Relaxed structures from a DFT study of Ba on Cd's site in CdS (F-43m)

They can include metastable forms and reference structures, such as a clean host or a free molecule. Learned potentials proposed many of the starting structures, and made any amorphous part.

A periodic cell (BaCd26S27), relaxed in r2SCAN:
54
Lattice="-8.8163 0 8.8163 0 8.8163 8.8163 -8.8163 8.8163 0" pbc="T T T"
Cd -2.979 2.993 0.016
Cd -5.878 2.947 2.935
Cd -2.991 0.022 2.995
Cd -8.805 5.825 2.998
S -4.406 4.406 4.41
S -7.342 7.347 4.405
S -10.283 10.289 4.41
Cd -5.826 0.022 5.821
Cd -8.805 2.988 5.839
Cd -2.934 2.947 5.879
Cd -11.754 5.883 5.875
Cd -5.875 5.888 5.874
Cd -8.816 8.821 5.877
Cd -5.881 11.759 5.88
S -7.344 4.416 7.341
S -10.286 7.345 7.344
S -4.407 7.347 7.344
S -13.222 10.289 7.343
S -7.345 10.281 7.348
S -10.283 13.23 7.348
Cd -5.838 2.994 8.797
Cd -14.631 5.832 8.82
Cd -2.999 5.832 8.809
Cd -8.817 5.887 8.815
Cd -11.754 8.823 8.812
Cd -5.878 8.822 8.819
Cd -8.814 11.76 8.815
Ba -8.813 17.559 8.833
S -10.289 4.418 10.291
S -13.225 7.349 10.289
S -7.346 7.345 10.288
S -10.283 10.283 10.283
S -4.407 10.287 10.29
S -13.23 13.215 10.306
S -7.343 13.228 10.284
S -15.976 10.494 10.473
S -10.515 15.941 10.517
Cd -8.83 2.997 11.797
Cd -11.758 5.887 11.757
Cd -5.879 5.883 11.754
Cd -14.65 8.825 11.798
Cd -8.816 8.822 11.753
Cd -11.754 11.757 11.751
S -10.29 7.348 13.226
S -13.224 10.309 13.227
S -7.344 10.29 13.221
S -16.142 13.218 13.223
S -10.306 13.211 13.23
S -13.225 16.143 13.225
Cd -8.826 5.835 14.635
Cd -11.797 8.824 14.653
S -15.94 15.95 15.94
S -10.468 10.483 15.988
S -13.216 13.214 16.142

A periodic cell (BaCd26S27, charge +2), relaxed in r2SCAN with forces of up to 0.14 eV/Å left:
54
Lattice="-8.8163 0 8.8163 0 8.8163 8.8163 -8.8163 8.8163 0" pbc="T T T"
Cd -2.975 3.19 0.262
Cd -0.179 2.903 2.766
Cd -5.793 2.978 3.022
Cd -11.766 8.784 3.033
Cd -5.765 8.492 3.051
S -10.298 10.323 4.406
S -4.35 4.521 4.465
S -7.404 7.344 4.454
Cd -3.335 8.535 5.484
Cd -8.554 3.188 5.842
Cd -11.751 5.885 5.881
Cd -5.745 6.043 5.932
Cd -14.601 8.785 5.865
Cd -8.846 8.904 5.902
Cd -5.903 11.72 5.932
Cd -11.716 11.827 5.914
S -10.319 7.4 7.314
S -13.226 10.324 7.332
S -7.248 4.695 7.362
S -7.338 10.271 7.402
S -10.241 13.312 7.393
S -4.225 7.412 7.514
S -9.663 2.152 7.971
Ba -0.844 8.009 7.976
Cd -6.049 2.903 8.636
Cd -8.806 6.077 8.827
Cd -11.729 8.906 8.787
Cd -5.78 14.561 8.818
Cd -5.835 8.914 8.911
Cd -8.779 11.804 8.853
Cd -11.936 14.381 9.039
S -8.228 1.62 9.402
S -13.18 7.346 10.226
S -7.284 7.405 10.349
S -10.23 10.271 10.294
S -13.446 12.927 10.344
S -7.282 13.21 10.349
S -10.27 4.696 10.385
S -4.319 10.323 10.365
S -10.529 15.828 10.572
Cd -11.699 11.721 11.729
Cd -8.723 8.913 11.798
Cd -14.697 14.655 11.754
Cd -11.703 6.045 11.884
Cd -8.811 14.56 11.853
S -16.107 12.928 13.005
S -13.34 10.284 13.108
S -13.235 16.086 13.215
S -7.267 10.324 13.311
S -10.321 13.105 13.312
S -10.121 7.412 13.407
Cd -17.413 14.382 14.513
S -15.879 15.831 15.92
S -13.137 13.105 16.127

A periodic cell (BaCd26S27), relaxed in r2SCAN with forces of up to 0.21 eV/Å left:
54
Lattice="-8.8163 0 8.8163 0 8.8163 8.8163 -8.8163 8.8163 0" pbc="T T T"
Cd -2.922 2.916 0.016
Ba -8.606 8.527 0.133
Cd -0.05 2.995 2.951
S -4.449 4.433 4.392
S -7.395 7.369 4.372
S -10.328 10.314 4.401
Cd -5.93 5.913 5.845
Cd -2.982 2.98 5.865
Cd -8.864 8.841 5.861
Cd -2.935 8.821 5.895
Cd -5.899 11.755 5.873
S -7.371 4.432 7.328
S -10.313 7.352 7.339
S -4.457 7.356 7.326
S -13.255 10.302 7.327
S -7.391 10.294 7.339
S -10.318 13.256 7.331
Cd -5.876 3.006 8.782
Cd -3.062 5.84 8.787
Cd -8.839 5.898 8.811
Cd -11.787 8.837 8.793
Cd -5.919 8.835 8.808
Cd -8.859 11.782 8.803
S -10.32 4.437 10.287
S -7.362 7.343 10.286
S -13.27 7.361 10.265
S -10.307 10.282 10.269
S -4.468 10.316 10.281
S -13.253 13.2 10.303
S -7.399 13.28 10.261
S -15.966 10.506 10.492
S -10.605 15.901 10.552
Cd -11.797 5.913 11.742
Cd -8.833 8.825 11.741
Cd -11.779 11.75 11.747
Cd -5.936 11.81 11.734
Cd -5.889 5.881 11.755
Cd -14.635 8.85 11.829
Cd -3.036 8.878 11.788
Cd -8.887 14.617 11.859
S -10.306 7.347 13.211
S -7.372 10.304 13.203
S -16.155 13.188 13.196
S -13.231 16.15 13.21
S -13.191 10.29 13.274
S -10.335 13.156 13.283
Cd -8.846 5.816 14.591
Cd -5.842 8.862 14.602
Cd -8.836 11.745 14.717
Cd -11.788 14.704 14.69
S -15.853 15.845 15.828
S -10.323 10.307 16.142
S -13.167 13.137 16.141
Cd -14.59 14.59 17.603

A periodic cell (BaCd63S64), relaxed in r2SCAN:
128
Lattice="-11.755 0 11.755 0 11.755 11.755 -11.755 11.755 0" pbc="T T T"
Cd -5.871 5.872 0.031
Cd -5.879 2.943 2.94
Cd -8.817 5.882 2.937
Cd -2.944 5.885 2.943
Cd -5.881 8.821 2.938
Cd -3.017 0.003 3.018
Cd -11.759 8.737 3.021
S -4.409 4.408 4.409
S -7.348 7.347 4.407
S -10.284 10.283 4.397
S -13.228 13.229 4.401
Cd -5.879 0.034 5.878
Cd -8.816 2.944 5.875
Cd -2.94 2.944 5.879
Cd -11.724 5.87 5.885
Cd -5.878 5.882 5.877
Cd -0.033 5.875 5.873
Cd -14.697 8.814 5.882
Cd -8.816 8.82 5.874
Cd -2.941 8.822 5.879
Cd -5.878 11.727 5.879
Cd -11.757 11.757 5.868
Cd -8.816 14.697 5.884
S -7.346 4.408 7.345
S -4.407 7.348 7.348
S -10.277 7.353 7.349
S -13.222 10.287 7.341
S -10.29 13.219 7.344
S -7.353 10.277 7.352
S -16.157 13.233 7.352
S -13.233 16.158 7.355
Cd -8.742 0.004 8.739
Cd -5.876 2.944 8.814
Cd -11.755 3.006 8.754
Cd -14.696 5.883 8.814
Cd -8.814 5.884 8.811
Cd -2.938 5.883 8.818
Cd -17.626 8.815 8.812
Cd -11.758 8.818 8.815
Cd -5.877 8.82 8.815
Cd -14.694 11.754 8.815
Cd -8.818 11.758 8.818
Cd -11.754 14.694 8.817
Cd -5.885 14.697 8.816
Cd -8.815 17.627 8.814
S -10.281 4.407 10.28
S -13.223 7.342 10.287
S -7.351 7.353 10.276
S -16.168 10.287 10.288
S -10.286 10.283 10.286
S -4.4 10.283 10.284
S -19.109 13.229 10.28
S -13.225 13.221 10.285
S -7.344 13.219 10.29
S -16.156 16.158 10.277
S -10.29 16.166 10.29
S -13.227 19.116 10.285
Cd -5.885 5.872 11.722
Cd -20.489 8.742 11.748
Cd -14.758 3.008 11.757
Cd -8.753 3.01 11.752
Cd -11.756 5.873 11.755
Cd -3.022 8.741 11.76
Cd -14.695 8.819 11.752
Cd -8.817 8.818 11.757
Cd -17.642 11.758 11.752
Cd -11.756 11.755 11.755
Cd -5.869 11.757 11.757
Cd -14.693 14.694 11.756
Cd -8.818 14.694 11.753
Cd -11.756 17.645 11.754
Ba -11.753 23.444 11.769
S -13.231 4.408 13.23
S -10.289 7.343 13.222
S -16.161 7.354 13.234
S -19.113 10.285 13.226
S -13.225 10.283 13.224
S -7.343 10.287 13.222
S -16.167 13.219 13.22
S -10.286 13.221 13.224
S -4.401 13.228 13.23
S -19.062 16.202 13.241
S -13.22 16.166 13.22
S -7.354 16.157 13.233
S -16.217 19.045 13.242
S -10.283 19.115 13.225
S -21.835 13.437 13.431
S -13.467 21.8 13.468
Cd -8.815 5.884 14.695
Cd -11.754 8.819 14.694
Cd -5.885 8.814 14.697
Cd -14.694 11.758 14.692
Cd -8.817 11.754 14.694
Cd -17.628 14.696 14.694
Cd -11.758 14.694 14.692
Cd -14.698 17.625 14.695
Cd -11.757 3.013 14.759
Cd -20.504 11.766 14.761
S -13.235 7.354 16.161
S -16.159 10.278 16.158
S -10.289 10.287 16.168
S -19.058 13.241 16.209
S -13.221 13.219 16.166
S -7.353 13.233 16.157
S -22.024 16.204 16.206
S -16.166 16.159 16.164
S -10.277 16.158 16.154
S -13.243 19.044 16.217
S -19.102 19.097 16.164
S -16.214 22.021 16.214
Cd -8.815 8.814 17.626
Cd -11.755 11.758 17.641
Cd -14.697 14.695 17.626
Cd -17.634 17.632 17.632
S -13.228 10.285 19.111
S -16.207 13.24 19.06
S -10.282 13.229 19.108
S -19.101 16.16 19.102
S -13.242 16.199 19.062
S -22.024 19.048 19.051
S -16.164 19.096 19.101
S -19.054 22.021 19.053
Cd -11.752 8.744 20.491
Cd -14.761 11.765 20.507
S -13.424 13.428 21.843
S -21.805 21.808 21.804
S -16.203 16.201 22.024
S -19.049 19.046 22.022

A periodic cell (BaCd63S64, charge +2), relaxed in r2SCAN:
128
Lattice="-11.755 0 11.755 0 11.755 11.755 -11.755 11.755 0" pbc="T T T"
Cd -3.056 3.242 0.251
Cd -5.89 2.958 2.957
Cd -8.789 5.868 2.966
Cd -3.058 6.089 3.066
Cd -8.594 11.361 3.162
S -13.268 13.251 4.339
S -4.435 4.458 4.416
S -7.354 7.409 4.402
S -10.395 10.261 4.405
Cd -0.054 5.735 5.718
Cd -8.927 14.693 5.832
Cd -8.799 2.958 5.866
Cd -2.969 2.959 5.859
Cd -5.873 5.951 5.883
Cd -8.843 8.845 5.886
Cd -11.829 11.82 5.859
S -7.339 4.459 7.32
S -10.334 7.406 7.306
S -13.284 10.307 7.28
S -7.337 10.328 7.336
S -16.195 13.246 7.316
S -10.334 13.229 7.333
S -13.26 16.181 7.331
S -4.398 7.434 7.357
Cd -3.508 11.367 8.249
Cd -11.505 3.243 8.7
Cd -8.69 6.089 8.699
Cd -5.897 2.959 8.787
Cd -2.95 5.921 8.806
Cd -11.807 8.886 8.771
Cd -5.877 8.874 8.846
Cd -14.738 11.76 8.772
Cd -8.853 11.772 8.796
Cd -11.796 14.711 8.81
Cd -5.963 14.71 8.849
Cd -8.796 17.558 8.767
S -10.198 4.747 10.211
S -13.294 7.421 10.217
S -16.231 10.307 10.227
S -13.267 13.225 10.244
S -19.172 13.251 10.242
S -7.312 7.444 10.315
S -10.323 10.313 10.255
S -7.387 13.221 10.293
S -16.18 16.181 10.251
S -10.314 16.173 10.265
S -13.232 19.182 10.28
S -4.313 10.313 10.365
Ba -0.968 11.038 10.788
S -12.654 2.263 10.857
Cd -9.003 2.983 11.538
Cd -6.039 5.734 11.703
Cd -11.802 6.033 11.709
Cd -14.74 8.886 11.704
Cd -8.846 8.897 11.748
Cd -17.652 11.82 11.681
Cd -11.788 11.792 11.723
Cd -14.701 14.711 11.715
Cd -11.772 17.647 11.739
Cd -8.786 20.425 11.71
Cd -5.887 11.83 11.773
Cd -8.855 14.726 11.762
Cd -5.872 17.613 11.751
Cd -14.889 20.273 11.933
S -11.223 1.711 12.288
S -19.106 10.262 13.115
S -16.205 7.406 13.177
S -10.299 7.426 13.212
S -13.256 10.313 13.188
S -7.34 10.327 13.211
S -16.178 13.229 13.177
S -10.305 13.227 13.206
S -4.377 13.251 13.241
S -19.285 16.032 13.151
S -13.246 16.173 13.197
S -7.345 16.16 13.221
S -10.276 19.063 13.234
S -13.3 4.747 13.313
S -16.387 18.887 13.295
S -13.472 21.762 13.424
Cd -11.972 2.984 14.509
Cd -8.894 5.859 14.617
Cd -17.679 14.692 14.585
Cd -17.625 8.846 14.668
Cd -5.961 8.804 14.699
Cd -11.763 8.897 14.664
Cd -14.715 11.772 14.658
Cd -8.827 11.784 14.685
Cd -11.748 14.726 14.655
Cd -14.744 17.557 14.716
Cd -11.799 20.424 14.725
Cd -14.766 23.457 14.753
S -19.22 13.246 16.047
S -22.115 16.033 15.981
S -13.218 13.221 16.123
S -16.243 16.086 16.137
S -19.163 19.025 16.104
S -13.197 7.444 16.199
S -16.175 10.329 16.174
S -10.3 10.327 16.171
S -7.355 13.239 16.156
S -10.289 16.16 16.165
S -13.289 19.004 16.199
S -16.249 21.995 16.175
Cd -8.813 8.804 17.55
Cd -17.747 11.819 17.52
Cd -14.662 14.71 17.548
Cd -14.665 8.874 17.634
Cd -11.739 11.83 17.624
Cd -5.892 11.768 17.619
Cd -17.675 17.611 17.591
Cd -11.759 17.613 17.639
Cd -14.739 20.544 17.604
S -21.972 18.888 18.88
S -16.278 13.315 18.987
S -19.13 16.087 19.023
S -19.091 21.995 19.017
S -10.27 13.251 19.134
S -13.263 16.144 19.097
S -16.208 19.062 19.057
S -13.147 10.314 19.197
Cd -23.334 20.274 20.377
Cd -14.724 17.655 20.542
Cd -17.662 20.545 20.526
Cd -20.513 23.458 20.499
S -21.843 21.764 21.794
S -16.169 16.144 22.003
S -19.067 19.004 21.977

A periodic cell (BaCd63S64), relaxed in r2SCAN with forces of up to 0.17 eV/Å left:
128
Lattice="-11.755 0 11.755 0 11.755 11.755 -11.755 11.755 0" pbc="T T T"
Cd -2.928 2.93 0.018
Cd -5.816 5.815 0.041
Ba -11.582 11.49 0.133
Cd -5.887 2.948 2.947
Cd -8.829 5.896 2.932
Cd -2.938 5.881 2.948
Cd -3.019 0.01 3.013
Cd -0.001 3.002 3.001
S -4.411 4.41 4.414
S -7.352 7.352 4.406
S -10.293 10.285 4.388
S -13.232 13.229 4.406
Cd -5.864 0.025 5.874
Cd -8.812 2.944 5.874
Cd -2.942 2.945 5.884
Cd -11.72 5.827 5.927
Cd -0.017 5.848 5.863
Cd -5.882 5.886 5.876
Cd -14.693 8.801 5.896
Cd -8.825 8.825 5.87
Cd -2.933 8.81 5.879
Cd -5.832 11.714 5.921
Cd -11.76 11.758 5.869
Cd -8.797 14.681 5.897
S -7.344 4.409 7.347
S -4.406 7.344 7.35
S -13.218 10.283 7.347
S -10.288 13.213 7.349
S -10.277 7.351 7.353
S -7.354 10.273 7.354
S -16.154 13.227 7.356
S -13.226 16.154 7.358
Cd -8.721 0 8.719
Cd -11.744 2.936 8.822
Cd -5.873 2.943 8.816
Cd -14.677 5.861 8.832
Cd -8.812 5.883 8.815
Cd -17.611 8.797 8.817
Cd -11.755 8.817 8.822
Cd -5.881 8.812 8.817
Cd -14.689 11.749 8.821
Cd -2.935 11.743 8.819
Cd -8.817 11.754 8.823
Cd -11.749 14.689 8.823
Cd -5.859 14.673 8.833
Cd -14.689 17.636 8.819
Cd -8.795 17.604 8.818
S -10.273 4.409 10.288
S -13.214 7.341 10.296
S -7.345 7.342 10.287
S -16.162 10.282 10.292
S -10.278 10.275 10.294
S -4.411 10.273 10.29
S -19.107 13.224 10.279
S -13.217 13.214 10.292
S -7.345 13.213 10.298
S -16.15 16.153 10.282
S -10.288 16.163 10.295
S -13.224 19.118 10.284
Cd -5.881 5.859 11.734
Cd -8.749 3.009 11.755
Cd -11.746 5.873 11.764
Cd -3.031 8.736 11.76
Cd -14.688 8.816 11.757
Cd -8.809 8.81 11.766
Cd -11.748 11.748 11.761
Cd -5.873 11.749 11.767
Cd -17.64 11.754 11.752
Cd -14.686 14.688 11.76
Cd -8.818 14.69 11.758
Cd -11.755 17.648 11.755
S -13.221 4.41 13.239
S -16.155 7.35 13.236
S -10.273 7.333 13.235
S -19.121 10.282 13.22
S -13.214 10.274 13.231
S -7.335 10.272 13.236
S -16.159 13.21 13.222
S -10.278 13.213 13.231
S -4.416 13.226 13.24
S -13.213 16.161 13.221
S -7.359 16.161 13.237
S -10.292 19.137 13.22
S -19.053 16.177 13.255
S -16.202 19.031 13.252
S -21.805 13.447 13.457
S -13.495 21.772 13.495
Cd -17.637 8.822 14.69
Cd -11.741 8.809 14.701
Cd -8.809 11.743 14.7
Cd -14.685 11.751 14.694
Cd -17.611 14.682 14.71
Cd -11.752 14.688 14.692
Cd -20.555 17.623 14.705
Cd -14.692 17.607 14.708
Cd -17.624 20.555 14.706
Cd -20.475 11.775 14.791
Cd -11.791 20.468 14.81
S -13.22 7.341 16.167
S -16.151 10.27 16.159
S -10.272 10.271 16.175
S -19.023 13.223 16.239
S -13.21 13.21 16.167
S -7.348 13.225 16.165
S -16.145 16.135 16.187
S -22.004 16.169 16.201
S -10.276 16.158 16.154
S -19.083 19.078 16.174
S -16.191 22.01 16.213
S -13.241 19.008 16.251
Cd -11.742 11.745 17.639
Cd -14.677 14.674 17.647
Cd -17.617 17.615 17.644
Cd -20.552 20.552 17.636
S -22.002 19.018 19.049
S -13.213 10.268 19.106
S -16.145 13.207 19.117
S -10.271 13.22 19.103
S -19.072 16.133 19.117
S -13.215 16.139 19.121
S -16.142 19.069 19.118
S -19.032 22.005 19.056
Cd -23.496 20.47 20.467
S -21.721 21.723 21.732
S -13.279 13.277 21.986
S -18.998 18.993 22.024
S -16.136 16.132 22.05
Cd -20.437 20.444 23.484

A periodic cell (BaCd26S27, charge +2), relaxed in HSE06 with forces of up to 0.22 eV/Å left:
54
Lattice="-8.8163 0 8.8163 0 8.8163 8.8163 -8.8163 8.8163 0" pbc="T T T"
Cd -2.978 3.182 0.26
Cd -0.179 2.918 2.794
Cd -5.792 2.982 3.023
Cd -5.769 8.483 3.048
Cd -11.766 8.774 3.027
S -10.305 10.314 4.41
S -4.351 4.527 4.464
S -7.399 7.342 4.451
Cd -3.338 8.541 5.481
Cd -8.556 3.181 5.838
Cd -2.906 3.012 5.908
Cd -11.748 5.874 5.883
Cd -5.76 6.03 5.933
Cd -14.607 8.775 5.866
Cd -8.842 8.899 5.904
Cd -5.898 11.717 5.935
S -10.318 7.398 7.314
S -13.222 10.315 7.326
S -7.261 4.678 7.367
S -7.335 10.274 7.4
S -10.239 13.293 7.395
S -4.236 7.42 7.495
S -9.661 2.147 7.972
Ba -0.819 7.978 7.999
Cd -6.021 2.918 8.636
Cd -8.805 6.08 8.828
Cd -11.728 8.9 8.789
Cd -5.793 14.568 8.819
Cd -5.836 8.918 8.91
Cd -8.773 11.797 8.859
Cd -11.927 14.394 9.019
S -8.221 1.666 9.41
S -13.184 7.343 10.231
S -7.285 7.412 10.349
S -10.232 10.275 10.297
S -13.414 12.955 10.337
S -7.281 13.205 10.349
S -10.266 4.678 10.372
S -4.323 10.325 10.369
S -10.532 15.823 10.56
Cd -11.696 11.717 11.736
Cd -8.723 8.918 11.797
Cd -8.809 14.567 11.84
Cd -14.697 14.661 11.753
Cd -11.701 6.032 11.87
S -16.113 12.957 13.036
S -13.344 10.269 13.104
S -13.231 16.08 13.219
S -7.263 10.325 13.308
S -10.308 13.111 13.302
S -10.14 7.421 13.397
Cd -17.433 14.396 14.523
S -15.892 15.826 15.917
S -13.147 13.111 16.139

A periodic cell (BaCd26S27), relaxed in HSE06:
54
Lattice="-8.8163 0 8.8163 0 8.8163 8.8163 -8.8163 8.8163 0" pbc="T T T"
Cd -2.979 2.993 0.016
Cd -5.878 2.947 2.935
Cd -2.991 0.022 2.995
Cd -8.805 5.825 2.998
S -4.406 4.406 4.41
S -7.342 7.347 4.405
S -10.283 10.289 4.41
Cd -5.826 0.022 5.821
Cd -8.805 2.988 5.839
Cd -2.934 2.947 5.879
Cd -11.754 5.883 5.875
Cd -5.875 5.888 5.874
Cd -8.816 8.821 5.877
Cd -5.881 11.759 5.88
S -7.344 4.416 7.341
S -10.286 7.345 7.344
S -4.407 7.347 7.344
S -13.222 10.289 7.343
S -7.345 10.281 7.348
S -10.283 13.23 7.348
Cd -5.838 2.994 8.797
Cd -14.631 5.832 8.82
Cd -2.999 5.832 8.809
Cd -8.817 5.887 8.815
Cd -11.754 8.823 8.812
Cd -5.878 8.822 8.819
Cd -8.814 11.76 8.815
Ba -8.813 17.559 8.833
S -10.289 4.418 10.291
S -13.225 7.349 10.289
S -7.346 7.345 10.288
S -10.283 10.283 10.283
S -4.407 10.287 10.29
S -13.23 13.215 10.306
S -7.343 13.228 10.284
S -15.976 10.494 10.473
S -10.515 15.941 10.517
Cd -8.83 2.997 11.797
Cd -11.758 5.887 11.757
Cd -5.879 5.883 11.754
Cd -14.65 8.825 11.798
Cd -8.816 8.822 11.753
Cd -11.754 11.757 11.751
S -10.29 7.348 13.226
S -13.224 10.309 13.227
S -7.344 10.29 13.221
S -16.142 13.218 13.223
S -10.306 13.211 13.23
S -13.225 16.143 13.225
Cd -8.826 5.835 14.635
Cd -11.797 8.824 14.653
S -15.94 15.95 15.94
S -10.468 10.483 15.988
S -13.216 13.214 16.142

A periodic cell (BaCd26S27, charge +1, net moment 1 μB), relaxed in HSE06:
54
Lattice="-8.8163 0 8.8163 0 8.8163 8.8163 -8.8163 8.8163 0" pbc="T T T"
Cd -5.936 3.206 2.884
Cd -3.079 0.301 3.076
Cd -8.917 5.826 3.21
S -4.411 4.546 4.412
S -7.397 7.399 4.441
S -10.312 10.42 4.499
Cd -5.741 0.314 5.742
Cd -2.885 3.206 5.936
Cd -11.727 5.846 5.911
Cd -5.916 5.952 5.913
Cd -8.853 8.887 5.914
Cd -5.862 11.7 5.862
Cd -8.822 2.853 6.002
S -10.296 7.359 7.345
S -13.141 10.428 7.332
S -7.357 4.416 7.357
S -4.443 7.399 7.397
S -7.389 10.357 7.387
S -10.216 13.531 7.415
Cd -14.413 5.817 8.719
Cd -11.636 2.846 8.824
Cd -6 2.861 8.822
Cd -8.822 5.901 8.82
Cd -11.726 8.891 8.787
Cd -5.918 8.888 8.85
Cd -8.819 11.893 8.815
Ba -8.81 16.657 8.827
Cd -3.21 5.832 8.917
S -13.195 7.398 10.242
S -16.237 10.136 10.215
S -10.248 10.358 10.249
S -7.414 13.529 10.217
S -10.283 4.413 10.284
S -7.343 7.358 10.296
S -4.5 10.42 10.311
S -13.332 13.077 10.326
S -10.828 15.908 10.831
Cd -8.824 2.849 11.638
Cd -5.912 5.846 11.726
Cd -11.724 5.952 11.725
Cd -14.717 8.838 11.738
Cd -8.787 8.89 11.723
Cd -11.773 11.705 11.773
S -7.329 10.426 13.142
S -16.127 13.066 13.115
S -10.239 7.399 13.197
S -13.221 10.208 13.228
S -13.232 16.109 13.234
S -10.323 13.073 13.338
Cd -8.718 5.822 14.417
Cd -11.733 8.836 14.722
S -15.604 15.896 15.609
S -13.11 13.063 16.129
S -10.208 10.128 16.247

A periodic cell (BaCd26S27, charge +2), relaxed in DD-RSH-CAM:
54
Lattice="-8.8163 0 8.8163 0 8.8163 8.8163 -8.8163 8.8163 0" pbc="T T T"
Cd -2.97 3.177 0.262
Cd -0.176 2.915 2.788
Cd -5.789 2.98 3.026
Cd -5.789 8.499 3.028
Cd -11.768 8.776 3.032
S -10.3 10.317 4.409
S -4.349 4.531 4.466
S -7.401 7.344 4.451
Cd -3.332 8.565 5.486
Cd -8.554 3.176 5.846
Cd -2.907 3.009 5.908
Cd -11.746 5.87 5.886
Cd -5.759 6.035 5.935
Cd -14.602 8.777 5.864
Cd -8.844 8.896 5.904
Cd -5.898 11.718 5.933
S -10.316 7.396 7.316
S -13.224 10.318 7.331
S -7.256 4.681 7.367
S -7.336 10.273 7.399
S -10.24 13.301 7.393
S -4.23 7.424 7.496
S -9.653 2.136 7.98
Ba -0.829 7.999 7.99
Cd -6.027 2.915 8.639
Cd -8.804 6.075 8.829
Cd -11.728 8.898 8.788
Cd -5.786 14.563 8.818
Cd -5.834 8.915 8.91
Cd -8.774 11.795 8.858
Cd -11.934 14.391 9.018
S -8.223 1.647 9.408
S -13.183 7.345 10.23
S -7.286 7.411 10.347
S -10.233 10.274 10.296
S -13.425 12.95 10.341
S -10.266 4.681 10.377
S -4.322 10.324 10.37
S -7.281 13.204 10.35
S -10.536 15.821 10.566
Cd -11.698 11.719 11.735
Cd -8.724 8.915 11.799
Cd -8.811 14.562 11.847
Cd -14.698 14.662 11.752
Cd -11.699 6.037 11.871
S -16.11 12.952 13.025
S -13.356 10.28 13.092
S -13.229 16.078 13.221
S -7.263 10.325 13.309
S -10.309 13.106 13.308
S -10.138 7.425 13.403
Cd -17.434 14.393 14.516
S -15.886 15.824 15.913
S -13.141 13.106 16.138

A periodic cell (BaCd26S27), relaxed in DD-RSH-CAM with forces of up to 0.15 eV/Å left:
54
Lattice="-8.8163 0 8.8163 0 8.8163 8.8163 -8.8163 8.8163 0" pbc="T T T"
Cd -2.972 2.985 0.012
Cd -5.88 2.951 2.936
Cd -2.99 0.021 2.992
Cd -8.811 5.825 2.999
S -4.406 4.408 4.408
S -7.345 7.347 4.401
S -10.287 10.291 4.409
Cd -5.829 0.023 5.825
Cd -8.805 2.983 5.846
Cd -2.935 2.951 5.88
Cd -11.754 5.882 5.875
Cd -5.873 5.892 5.871
Cd -8.817 8.823 5.875
Cd -5.88 11.76 5.88
S -7.339 4.419 7.339
S -10.284 7.348 7.347
S -4.404 7.346 7.346
S -13.223 10.29 7.343
S -10.284 13.234 7.348
S -7.349 10.281 7.352
Cd -5.844 2.988 8.799
Cd -14.633 5.833 8.817
Cd -2.999 5.831 8.812
Cd -8.817 5.885 8.815
Cd -11.757 8.824 8.812
Cd -5.874 8.823 8.819
Cd -8.816 11.765 8.815
Ba -8.811 17.568 8.83
S -10.293 4.419 10.294
S -13.229 7.349 10.286
S -7.347 7.347 10.285
S -10.281 10.282 10.281
S -4.407 10.29 10.291
S -13.234 13.211 10.302
S -7.344 13.234 10.284
S -15.989 10.47 10.458
S -10.503 15.949 10.505
Cd -8.829 2.991 11.79
Cd -11.76 5.894 11.759
Cd -5.877 5.883 11.754
Cd -14.65 8.826 11.797
Cd -8.815 8.824 11.755
Cd -11.754 11.759 11.75
S -10.287 7.35 13.23
S -13.221 10.306 13.227
S -7.344 10.291 13.223
S -16.145 13.215 13.219
S -10.303 13.208 13.234
S -13.225 16.146 13.227
Cd -8.822 5.835 14.636
Cd -11.796 8.825 14.656
S -10.449 10.456 16.002
S -15.951 15.96 15.951
S -13.214 13.212 16.146

A periodic cell (BaCd26S27, charge +1, net moment 1 μB), relaxed in DD-RSH-CAM with forces of up to 0.12 eV/Å left:
54
Lattice="-8.8163 0 8.8163 0 8.8163 8.8163 -8.8163 8.8163 0" pbc="T T T"
Cd -5.941 3.212 2.88
Cd -3.08 0.306 3.077
Cd -8.918 5.823 3.214
S -4.411 4.545 4.412
S -7.397 7.4 4.44
S -10.311 10.425 4.501
Cd -5.74 0.321 5.742
Cd -2.881 3.211 5.94
Cd -11.724 5.842 5.914
Cd -5.915 5.953 5.912
Cd -8.852 8.888 5.914
Cd -5.862 11.698 5.862
Cd -8.823 2.849 6.007
S -10.296 7.36 7.345
S -13.138 10.433 7.333
S -7.357 4.417 7.356
S -4.442 7.401 7.396
S -7.39 10.358 7.388
S -10.212 13.543 7.419
Cd -14.41 5.814 8.718
Cd -11.632 2.841 8.822
Cd -6.004 2.856 8.823
Cd -8.823 5.9 8.82
Cd -11.726 8.891 8.788
Cd -5.918 8.889 8.849
Cd -8.819 11.897 8.815
Ba -8.81 16.66 8.827
Cd -3.213 5.83 8.917
S -13.197 7.399 10.242
S -16.246 10.121 10.206
S -10.246 10.359 10.248
S -7.418 13.541 10.212
S -10.284 4.413 10.285
S -7.343 7.359 10.296
S -4.502 10.425 10.31
S -13.335 13.072 10.326
S -10.827 15.912 10.83
Cd -8.822 2.844 11.634
Cd -5.914 5.842 11.723
Cd -11.725 5.953 11.726
Cd -14.717 8.838 11.737
Cd -8.787 8.891 11.723
Cd -11.772 11.703 11.773
S -7.331 10.431 13.139
S -16.127 13.061 13.111
S -10.239 7.401 13.198
S -13.221 10.208 13.228
S -13.233 16.105 13.235
S -10.324 13.069 13.341
Cd -8.718 5.819 14.413
Cd -11.733 8.836 14.723
S -15.604 15.9 15.609
S -13.106 13.058 16.129
S -10.198 10.113 16.256
